Computed values

Ti4N [Pm-3m] by HISS => volume per atom 14.1 Å³ per atom
SrMg2CrN4 [Pmn2_1] by DFT-HSE06 => volume per atom 13.5 Å³ per atom
B19 TiPt [Pmma] by PET-OMAD-S (machine-learned potential) => volume per atom 15.1 Å³ per atom; vs measured: TiPt (Pm-3m): volume 16.26 Å³/atom (diffraction)
Zn2Hg2STe3 [Cm] by PET-OMAD-S (machine-learned potential) => volume per atom 28.8 Å³ per atom
digallium pentatelluride (Ga2Te5) [Cmc2_1] by PET-OMat-S+D3(BJ) (machine-learned potential) => volume per atom 31.0 Å³ per atom
ordered ScTe0.5S0.5 [R3m] by DFT-PBEsol => volume per atom 20.3 Å³ per atom
titanium dioxide (TiO2) [P6_222] by revTPSS => volume per atom 20.2 Å³ per atom; vs measured: TiO2 (P42/mnm): volume 10.41 Å³/atom (diffraction)
Cs2AlH4F [P4/mmm] by DFT-PBEsol => volume per atom 19.4 Å³ per atom
Sb2Te3 [P-3m1] by rev-vdW-DF2 => volume per atom 33.5 Å³ per atom; vs measured: Sb2Te3 (R-3m): volume 31.24 Å³/atom (diffraction)
Mo6NiRh [Pm-3] by DFT (LDA) => volume per atom 14.2 Å³ per atom
Ba3SrTa2O9 [P-3m1] by DFT-PBEsol => volume per atom 15.4 Å³ per atom; vs measured: Ba3SrTa2O9 (P63/mmc): volume 16.34 Å³/atom (diffraction)
Na5RuO4 [C2/m] by SevenNet-0 (machine-learned potential) => volume per atom 14.9 Å³ per atom
Ti4Ru3 [R-3] by PET-OMat-S (machine-learned potential) => volume per atom 14.9 Å³ per atom
TaNb2Se3 [R32] by MS-PBEl => volume per atom 17.5 Å³ per atom
Co8LiZn3Ge4 [I4/mmm] by DFT-PBEsol => volume per atom 11.3 Å³ per atom
α-copper pyrovanadate by DFT-r2SCAN (remark: not the ground state) => volume per atom 12.8 Å³ per atom; vs measured: volume 12.71 Å³/atom (diffraction)